Computed values

When AlRuBiLaO₆ (R3) (external pressure of 6 GPa) is calculated with PBEsol+DMFT, the largest lasting moment of a d shell in the paramagnet is 0.886 μB and the largest instantaneous moment of a d shell is 1.366 μB.
We ran r2SCAN meta-GGA on Hf2InO (R3m) (remark: doubtful: two programs disagree under PBEsol) and found that its lattice constant c is 23.72 Å.
Experiment gives BaSe (Fm-3m) a volume of 35.94 Å³/atom (diffraction). When BaSe (R3m) is calculated with PET-MAD-S 1.6 (machine-learned potential), the volume is 36.5 Å³/atom.
We ran HSE06 hybrid DFT on Rh₃Si₂ (C2/m) and found that its calculated band gap is 0.00 eV.
We ran r2SCAN meta-GGA on MgGeF6 (Fm-3m) (remark: without LO-TO splitting) and found that its highest zone-center phonon is 705 cm-1.
We ran HSE06 hybrid DFT on TiHf₂N₂ (R3̄m) and found that its volume is 12.9 Å³/atom.
We ran HSE06 hybrid DFT on AuAgCa₂ (Amm2) and found that its calculated band gap is 0.00 eV.
When Ga₂InTe₂ (R3m) is calculated with DFT (PBEsol), the density of states within about 0.2 eV of the Fermi level is 0.319 states/eV per atom, the shear modulus (Hill average) is 24.05 GPa, the Young's modulus (Hill average) is 60.65 GPa, the elastic constant C11 is 72.26 GPa, the elastic constant C12 is 26.96 GPa and the elastic constant C13 is 28.59 GPa.
In experiments on HfO2 (P21/c), the volume is 11.53 Å³/atom (diffraction). When HfO₂ (Pa3̄) is calculated with PET-MAD-S 1.6 (machine-learned potential), the volume is 11.4 Å³/atom.
When RaMgPH (P3m1) (-0.5% biaxial strain in the (0001) plane) is calculated with r2SCAN+D3(BJ), the energy relative to the unstrained cell is 0.415 meV/atom and the mean in-plane stress, positive in tension is -0.590 GPa.
We ran r2SCAN meta-GGA on InB2NSb2 (Cm) and found that its lowest optical phonon at the zone centre (negative if imaginary) is -48.99 cm⁻¹.
When SnRbP (P3m1) is calculated with DFT (PBEsol), the electron effective mass is 0.13 m_e.
We ran r2SCAN meta-GGA on ordered Ge₀.₅Si₀.₅O₂ (I4₁md) (-1% [110] uniaxial strain) and found that its calculated smallest direct gap is 4.058 eV.
We ran MACE-MPA-0 (machine-learned potential) on TiKO₃ (C2/m) (lattice parameters set to KHfO₃ values) (remark: without LO-TO splitting) and found that its highest zone-center phonon is 856 cm-1.
We ran DFT (PBEsol) on ordered Sn₀.₆Si₀.₄ (I4₁/amd) and found that its elastic Debye temperature is 262.1 K.
We ran r2SCAN meta-GGA on InLa₃Mg₂ (P4/mmm) and found that its lattice constant a is 3.967 Å, its lattice constant c is 12.00 Å, its density is 5.102 g/cm³ and its mean distance to the nearest neighbour is 3.423 Å.
When Co₄PdPt (F4̄3m) is calculated with AM05, the magnetic moment is 1.29 μB/atom.
When B₃N₂As (C222) is calculated with HSE06 hybrid DFT, the calculated band gap is 1.63 eV.
We ran PET-OMAD-S (machine-learned potential) on AuPdZr₄ (I422) and found that its lowest optical phonon at the zone centre (negative if imaginary) is 61.21 cm⁻¹.
When ordered ZrS₀.₇₅Se₀.₅Te₀.₇₅ (P3m1) is calculated with SCAN, the density of states within about 0.4 eV of the Fermi level is 0.403 states/eV per atom.
We ran r2SCAN meta-GGA on Cu₃SeF₂ (Immm) (lattice parameters set to Ag₃SeF₂ values) and found that its calculated band gap is 0.00 eV.
When NbRbSe₃ (Cmc2₁) ((001) in-plane biaxial strain of +1%) is calculated with r2SCAN meta-GGA, the volume is 30.2 Å³/atom.
We ran rVV10 on Br (P2₁/c) and found that its lowest optical phonon at the zone centre (negative if imaginary) is -25.70 cm⁻¹.
When ZrTi3Ag2Cu2 (I4mm) is calculated with BEEF-vdW, the density of states within about 0.4 eV of the Fermi level is 0.680 states/eV per atom and the energy of mixing from Ti2AgCu and Zr2AgCu in the P4mm structure is 15.77 meV/atom.